{"compound": "Co3Pd", "space_group": "No. 187", "method": "DFT-LDA", "magnetic moment [μB/atom]": 1.3}
{"compound": "Sr2ZrTiO6", "space_group": "No. 87", "system": "+0.5% uniaxial deformation along [001]", "method": "PET-MAD-S 1.6 (machine-learned potential)", "energy relative to the unstrained cell [meV/atom]": 0.245, "uniaxial stress, positive in tension [GPa]": 1.264}
{"compound": "MgAl2Ge2", "space_group": "No. 164", "method": "r2SCAN meta-GGA", "density of states within about 0.2 eV of the Fermi level [states/eV per atom]": 0.103}
{"compound": "AlGa3B4N4P4", "space_group": "No. 187", "system": "(0001) plane strained biaxially by +1%", "method": "PBE+D3(BJ)", "lattice constant a [Å]": 6.441, "lattice constant c [Å]": 6.661, "density [g/cm³]": 3.187, "mean distance to the nearest neighbour [Å]": 1.852, "shortest distance from Ga to its first shell of neighbours [Å]": 1.868, "longest distance from Ga to its first shell of neighbours [Å]": 1.873}
{"compound": "Ag5Al3Sb4", "space_group": "No. 25", "method": "DFT (PBEsol)", "formation energy [eV/atom]": 0.1}
{"compound": "C15 LaNi2", "space_group": "Fd-3m", "system": "-4.5% biaxial strain in the (001) plane, other dimensions held", "method": "DFT (PBE)", "remark": "without LO-TO splitting", "highest zone-center phonon [cm-1]": 273}
{"compound": "WMo3Se3Te5", "space_group": "No. 156", "method": "rev-vdW-DF2", "lattice constant a [Å]": 3.446, "lattice constant c [Å]": 27.38, "density [g/cm³]": 7.940, "mean distance to the nearest neighbour [Å]": 2.657}
{"compound": "Sn2ZrHfO6", "space_group": "No. 123", "method": "HSE06@PBE", "calculated band gap [eV]": 2.8}
{"compound": "Ti2NbN3", "space_group": "No. 71", "method": "DFT (PBE)", "lattice constant a [Å]": 3.037, "lattice constant b [Å]": 4.312, "lattice constant c [Å]": 9.169, "density [g/cm³]": 6.379, "mean distance to the nearest neighbour [Å]": 2.128, "shortest distance from N to its first shell of neighbours [Å]": 2.118}
{"compound": "forsterite (dimagnesium silicate)", "space_group": "No. 62", "system": "-3% uniaxial deformation along [100]", "method": "DFT (PBEsol)", "lattice constant a [Å]": 9.887, "lattice constant b [Å]": 6.031, "lattice constant c [Å]": 4.786, "density [g/cm³]": 3.275, "mean distance to the nearest neighbour [Å]": 1.757, "shortest distance from Mg to its first shell of neighbours [Å]": 2.006, "expt.": "Mg2SiO4 (Pnma): a = 10.213, b = 5.985, c = 4.752 Å (295 K, diffraction, on the paper's own axes); unstrained Mg2SiO4 (orthorhombic, Pnma): density = 3.21 g/cm³ (298 K)"}
{"compound": "InAlO3", "space_group": "No. 12", "method": "r2SCAN meta-GGA", "volume [Å³/atom]": 11}
{"compound": "BiVSe4", "space_group": "No. 187", "method": "AM05", "remark": "doubtful: it includes the strain energy of another functional's geometry", "formation energy [eV/atom]": -0.3}
{"compound": "Al2BP3", "space_group": "No. 156", "method": "SCAN", "hole mass (harmonic mean over directions) [m_e]": 0.355}
{"compound": "Ge3SSe2", "space_group": "No. 139", "method": "PET-OMat-S (machine-learned potential)", "volume [Å³/atom]": 22}
{"compound": "La2TaAsO8", "space_group": "No. 8", "method": "DFT (PBEsol)", "lattice constant a [Å]": 14.08, "lattice constant b [Å]": 3.906, "lattice constant c [Å]": 5.541, "density [g/cm³]": 7.217, "mean distance to the nearest neighbour [Å]": 1.968, "β of the conventional cell [°]": 92.62}
{"compound": "NbMoS4", "space_group": "No. 6", "method": "optB88-vdW", "formation energy [eV/atom]": -1.2}
{"compound": "ordered In0.8Al0.2P", "space_group": "No. 160", "method": "PBEsol0", "calculated smallest direct gap [eV]": 2.253, "expt.": "In0.8Al0.2P (P63mc): band gap = 1.8 eV (nanostructure, 300 K, broad cathodoluminescence peak assigned to the shell)"}
{"compound": "Al4PAs2Sb", "space_group": "No. 38", "method": "vdW-DF-cx", "remark": "doubtful: it includes the strain energy of another functional's geometry", "formation energy [eV/atom]": -0.4}
{"compound": "ordered Mg0.4Cd0.6O", "space_group": "No. 44", "system": "at the lattice parameters of Mg2Zn3O5", "method": "DFT (PBEsol)", "remark": "doubtful", "hole mass (harmonic mean over directions) [m_e]": 0.680}
{"compound": "Pt2Ni2GeSi", "space_group": "No. 8", "method": "SevenNet-l3i5 (machine-learned potential)", "remark": "doubtful: it relaxed to a cell whose proportions differ from the given one's by over 8%", "volume [Å³/atom]": 15}
{"compound": "Y3PbC", "space_group": "No. 221", "method": "DFT (PBE)", "bulk modulus [GPa]": 78}
{"compound": "TaGe2", "space_group": "I4/mmm", "system": "at 3 GPa", "method": "DFT (PBE)", "volume [Å³/atom]": 16, "expt.": "TaGe2 (P6222) at ambient pressure: volume = 15.79 Å³/atom (diffraction)"}
{"compound": "Chevrel-phase Mo6TlS8", "method": "r2SCAN meta-GGA", "formation energy [eV/atom]": -0.8}
{"compound": "elemental phosphorus", "system": "freestanding sheet, in-plane εxx = εyy = -1.6%", "method": "vdW-DF-C09", "lowest optical phonon at the zone centre (negative if imaginary) [cm⁻¹]": 86.24}
{"compound": "NdCo6Si5Sb", "space_group": "No. 187", "method": "DFT (PBE)", "volume [Å³/atom]": 13}
{"compound": "Li2VOF4", "space_group": "Cmcm", "method": "PBE+U", "largest spin moment on one atom [μB]": 1.030}
{"compound": "TaSi3C4", "space_group": "No. 156", "method": "PET-OMat-S (machine-learned potential)", "bulk modulus [GPa]": 199}
{"compound": "LiYCr3O8", "space_group": "No. 156", "method": "PBE+U", "formation energy [eV/atom]": -2.5}
{"compound": "HfNb4C5", "space_group": "R-3m", "system": "+2.4% biaxial strain in the (0001) plane", "method": "DFT (PBE)", "energy relative to the unstrained cell [meV/atom]": 22.61, "mean in-plane stress, positive in tension [GPa]": 12.98}
{"compound": "ordered GaSe0.75S0.25", "space_group": "No. 156", "system": "(0001) plane strained biaxially by -1.2%", "method": "PBE+D3(BJ)", "energy relative to the unstrained cell [meV/atom]": 2.764, "mean in-plane stress, positive in tension [GPa]": -1.461}
{"compound": "ordered ZrS1.5Se0.5", "system": "freestanding sheet", "method": "r2SCAN+rVV10", "electron affinity [eV]": 5.3}
{"compound": "SnCO4", "space_group": "No. 5", "method": "DFT-LDA", "remark": "doubtful: it includes the strain energy of another functional's geometry", "formation energy [eV/atom]": -1.4}